DFT results

When a slab model of the (001) surface of MgBaS2 (thickness: approx. 9 Å, indexing: ordered cell, substitution: Pb for outermost Ba) is calculated with PBEsol, the mean distance to the nearest neighbour is 2.589 Å, the height between the outermost atoms is 6.501 Å and the distance from a replaced site to the nearest atom of the rest of the film is 3.060 Å.
We ran r²SCAN on a neutral Ti-on-Sr antisite (site 2 of 2) in Sr3NbTi2O9 [P-3m1] (30-atom cell) and found that its mean outward shift of the defect site's first shell of neighbours is 0.002 Å and its largest shift of a host atom is 0.183 Å.
We ran r²SCAN on BiPbSbO6 [P312] and found that its bulk modulus is 97 GPa.
We ran HSE06 on a Se substitutional on O in ZnCu6O8 [I4/mmm] (1 of 16 replaced) and found that its substitution energy is 2.21 eV.
We ran r²SCAN on the (100) face of gallium tantalate (GaTaO4) [I41md] (thickness t = 9.8 Å) and found that its electron affinity is 5.32 eV.
When an As substitutional on Sb in PtSbSe [P3m1] (1 of 9 replaced) is calculated with HSE06, the substitution energy is 0.23 eV.
When neutral interstitial Pd in Ga4Au3PdY2 [P-4m2] (30-atom supercell, referenced to the pure elements) is calculated with PET-MAD-S 1.6 (machine-learned potential), the formation energy is 0.95 eV.
When the (10-10) face of BiSnCs [P63mc] (thickness t = 11.9 Å) is calculated with r²SCAN, the work function is 2.99 eV.
We ran PBEsol on a Mg substitutional on Cu in NbCu3S3Se [R3m] (1 of 12 replaced) (remark: doubtful: the moment doesn't fit the electron count, so bands are partly filled on this k-mesh) and found that its net spin moment of the cell is 0.552 μB and its largest spin moment on one atom is 0.118 μB.
We ran r²SCAN on a neutral Ge antisite on the Ni site (next to 1 Ge, 4 Ni and 5 Si) in Ni3GeSi2 [P21/m] (24-atom supercell, referenced to the pure elements) and found that its formation energy is 3.90 eV.
When the (11-20) face of NiAs-type cobalt monoantimonide (thickness t = 5.7 Å) is calculated with LDA (remark: doubtful: it includes the strain energy of another functional's geometry), the surface energy is 1.87 J/m2.
When CoMnO4 [C2/m] is calculated with optB86b-vdW (remark: doubtful: it includes the strain energy of another functional's geometry), the formation energy is -1.41 eV/atom.
We ran PBEsol on an Al substitutional on Si in Ru2La2GeSi [P4mm] (1 of 4 replaced) and found that its density of states within about 0.4 eV of the Fermi level is 0.721 states/eV per atom.
We ran r²SCAN on AuPd14Nb [P4/mmm] and found that its lattice constant a is 5.605 Å and its lattice constant c is 7.732 Å.
We ran SCAN on Zr2Ti3C2N3 [C2/m] and found that its density of states within about 0.4 eV of the Fermi level is 0.316 states/eV per atom.
When the (010) surface of In3Al2N2P3 [Imm2] (5.8 Å film) is calculated with HSE06, the calculated band gap is 0.91 eV.
We ran HSE06 on SnCdK2 [Cmcm] and found that its calculated widest gap near the Fermi level is 0.302 eV and its calculated gap between filled and empty levels is 0.302 eV.
When neutral interstitial Cu in VMnCsCl6 [P312] (cell size N_atoms = 27) is calculated with HSE12, the net spin moment of the cell is 22 μB and the largest spin moment on one atom is 4.620 μB.
When the (110) face of Al2AsBi [I-42d] (thickness t = 6.4 Å) is calculated with PBEsol (remark: doubtful), the work function is 4.84 eV.
When a neutral Zn vacancy defect (next to 1 Ca, 4 Ir and 5 Zn) in Zn8Ir4Ca [I4/mmm] (cell size N_atoms = 26) is calculated with HSE06, the density of states within about 0.4 eV of the Fermi level is 0.287 states/eV per atom.
When a Cr substitutional on Sn in Sr2PbO4-type cadmium stannate (1 of 4 replaced) is calculated with r²SCAN, the net spin moment of the cell is 2 μB and the largest spin moment on one atom is 1.842 μB.
We ran r²SCAN on a Li substitutional on Ga (site 2 of 3) in Ga4PdPt3Ba2 [C222] (1 of 12 replaced) and found that its density of states within about 0.4 eV of the Fermi level is 0.483 states/eV per atom.
When a neutral P interstitial in Sr4PtPd5P6 [Immm] (32-atom cell) is calculated with r²SCAN, the density of states within about 0.4 eV of the Fermi level is 0.322 states/eV per atom.
We ran r2SCAN+D3(BJ) on ZnIn2Se4 [P3m1] and found that its volume is 26.1 Å³/atom. In experiments on ZnIn2Se4 (I-4), the volume is 26.60 Å³/atom (diffraction).
We ran HSE06 on the (100) face of NiHfSi2 [P4/nmm] (thickness t = 7.3 Å) (remark: doubtful: it includes the strain energy of another functional's geometry) and found that its surface energy is 2.02 J/m2.
When a Pb substitutional on Al (site 1 of 3) in Al4Au3MgSr2 [C222] (1 of 12 replaced) is calculated with PBEsol, the substitution energy is 0.88 eV.
We ran r2SCAN+rVV10 on Ni2BaSi [R-3m] and found that its formation energy is -0.44 eV/atom.
We ran HSE06 on the (100) face of Bi4Y5Se [I4/m] (thickness t = 9.7 Å) and found that its calculated band gap is 0.00 eV.
When a slab model of the (001) surface of AlW (~12 Å thick ({100} of the parent cubic lattice), outermost Al replaced by Si) is calculated with optB88-vdW, the work function is 4.52 eV.
When a neutral Ba vacancy defect (site 1 of 2) in Ti2ScBa3O9 [P-3m1] (cell size N_atoms = 30) is calculated with PBEsol, the density of states within about 0.4 eV of the Fermi level is 0.593 states/eV per atom and the largest spin moment on one atom is 0.431 μB.
When a slab model of the (001) surface of AlGaSc (thickness: approx. 8 Å, indexing: ordered cell, substitution: In for outermost Ga) is calculated with mBEEF, the work function is 3.72 eV.
When the (010) face of FrSeO2F [P21/m] (thickness t = 9.9 Å) is calculated with r2SCAN+D3(BJ)-ATM, the ionization potential is 6.78 eV.